{"formula": "Ti5HfC3N3", "sg": "Pm, no. 6", "case": "+1.5% shear strain between [001] and [010]", "xc": "WC", "density of states within about 0.4 eV of the Fermi energy [states/eV per atom]": 0.310, "E_strain [meV per atom]": 1.471, "tangential stress [GPa]": 3.129}
{"formula": "alpha-Pt2Si", "case": "+1.2% biaxial strain in the (110) plane", "xc": "GGA-PBEsol", "atomic volume [A^3/atom]": 15.6, "expt.": "unstrained Pt2Si (I4/mmm): volume = 15.49 Å³/atom (diffraction)"}
{"formula": "InGaAlAs3 (indium gallium aluminum arsenide)", "sg": "Pmm2, no. 25", "case": "+1.5% uniaxial strain along [001]", "xc": "GGA-PBEsol", "calculated VBM–CBM gap [eV]": 0.40}
{"formula": "τ-AlMn", "sg": "P4/mmm, no. 123", "xc": "DFT-LDA", "atomic volume [A^3/atom]": 12.3}